Simulation summary

Li6ZnCl8 (space group Fm-3m)
functional: LDA
remark: doubtful
hole mass (harmonic mean over directions): 1.341 m_e

WReS4 (space group P-6m2)
functional: PBE
density of states within about 0.2 eV of the Fermi level: 0.614 states/eV per atom
spin polarisation near the Fermi level: 5.56 %
largest spin moment on one atom: 0.132 μB

CuAu-ordered Al0.5In0.5As (space group P-4m2), +2.4% biaxial strain in the (001) plane, other dimensions held
functional: PBEsol
electron effective mass: 0.03 m_e

CoCu (space group P-6m2), +0.8% uniaxial strain along [11-20]
functional: MEAM (force field)
energy relative to the unstrained cell: 0.428 meV/atom
uniaxial stress, positive in tension: 1.467 GPa

LiNbO3 (space group R3m)
functional: HSE06
computed smallest direct gap: 5.086 eV
lab value: LiNbO3 (R3c): smallest direct gap = 3.9 eV (single crystal, 298 K, direct transition)

GdCoNi4 (space group Cmmm), +1% uniaxial strain along [100]
functional: WC
magnetic moment: 1.61 μB/atom

Nb3W3Co6Ag (space group Cm), +2.25% shear strain between [010] and [001]
functional: PBEsol
density of states within about 0.4 eV of the Fermi level: 1.100 states/eV per atom
energy relative to the unstrained cell: 2.070 meV/atom
shear stress: 2.218 GPa

Pb5SSe2Te2 (space group R3m), -1.2% biaxial strain in the (0001) plane
functional: HSE06
computed band gap: 0.59 eV

MoP (space group P6_3/mmc), started as NiAs type
functional: LDA
remark: doubtful: it includes the strain energy of another functional's geometry
energy relative to the WC type structure: 55.80 meV/atom

L12 MnNi3 (space group Pm-3m), +1% biaxial strain in the (111) plane
functional: PET-OMat-S (machine-learned potential)
volume: 11.4 Å³/atom
lab value: unstrained MnNi3 (Pm-3m): volume = 11.60 Å³/atom (diffraction)

PI3 (space group P6_3)
functional: SevenNet-l3i5+D3(BJ) (machine-learned potential)
elastic constant C44: 6.06 GPa
Poisson's ratio (Hill average): 0.251

SiO2 (space group P6_322)
functional: PBE
volume: 16.3 Å³/atom
lab value: SiO2 (P3121): volume = 12.58 Å³/atom (diffraction)

HfVTi2O8 (space group Cmm2)
functional: PBEsol
remark: doubtful: the average over energy may be far from the value at the Fermi level itself, and can even change the other way
density of states within about 0.4 eV of the Fermi level: 0.282 states/eV per atom

NiO (space group Fm-3m)
functional: LDA
remark: doubtful
lattice constant a: 4.049 Å
density: 7.475 g/cm³
mean distance to the nearest neighbour: 2.024 Å
lab value: a = 4.177 Å (298 K), density = 6.809 g/cm³ (bunsenite, X-ray)

YScAlN3 (space group Imm2)
functional: LDA
density: 5.012 g/cm³
mean distance to the nearest neighbour: 2.138 Å
lattice constant a: 3.120 Å
lattice constant b: 4.595 Å
lattice constant c: 9.376 Å
mean distance from the Al site to its 6 nearest neighbours: 2.173 Å

WMo2ReSe8 (space group P-6m2), +1% biaxial strain in the (0001) plane
functional: PBE+D3(BJ)
strain normal to the (0001) plane: -0.513 %

ferroelectric LiTaO3 (space group R3c), +2.4% biaxial strain in the (0001) plane, other dimensions held
functional: SevenNet-l3i5+D3(BJ) (machine-learned potential)
energy relative to the unstrained cell: 10.33 meV/atom
mean in-plane stress, positive in tension: 6.125 GPa

ordered Al0.5Ga0.5N (space group P3m1)
functional: MACE-MPA-0 (machine-learned potential)
volume: 11.2 Å³/atom

Sc3GaO6 (space group R3), +3.6% uniaxial strain along [1-100], other dimensions held
functional: LDA
remark: doubtful
electron effective mass: 1.75 m_e

PbGe5C6 (space group P3m1)
functional: PBE0@PBE
computed smallest direct gap: 2.669 eV

SeBr4 (space group P212121)
functional: PBE+D3(BJ)
volume: 30.8 Å³/atom
lab value: SeBr4 (P31c): volume = 34.18 Å³/atom (diffraction)

SnBi2Se2Te2 (space group R3m)
functional: LDA
formation energy: -0.26 eV/atom

In2GaAlS6 (space group Cm)
functional: LDA
formation energy: -0.83 eV/atom

Hf2CSi (space group R-3m), at 2 GPa
functional: PBE
volume: 15.5 Å³/atom